Within HSE06, ZrIrP (F-43m) is found to have a theoretical band gap of 1.6 eV.
Ag3Sc2InSe6 (C2/m) was studied in r²SCAN, where its volume equals 27 Å³/atom.
Within PET-OMat-S (machine-learned potential), GaSiCN (P3m1) is found to have an energy of formation of -0.4 eV/atom.
HfTiPtS6 (P3m1) was studied in HSE06, where its theoretical band gap equals 1.0 eV.
Within r2SCAN-L, Ce3Ni2O6 (I4/mmm) is found to have a theoretical band gap of 0.0 eV.
When SrAgBi (P63/mmc) is measured, the volume is 29.10 Å³/atom (diffraction). SrAgBi (P-6m2) was studied in PET-OMat-S (machine-learned potential), where its volume equals 32 Å³/atom.
SrAlN (P4/nmm) was studied in PBEsol, where its density of states within about 0.2 eV of the Fermi level equals 0.193 states/eV per atom, its shear modulus (Hill average) equals 41.87 GPa, its Young's modulus (Hill average) equals 105.2 GPa, its elastic constant C11 equals 110.5 GPa, its elastic constant C12 equals 49.25 GPa and its elastic constant C13 equals 37.79 GPa.
Within LDA, TiNbCAs (P-6m2) is found to have a density of states within about 0.2 eV of the Fermi level of 0.299 states/eV per atom.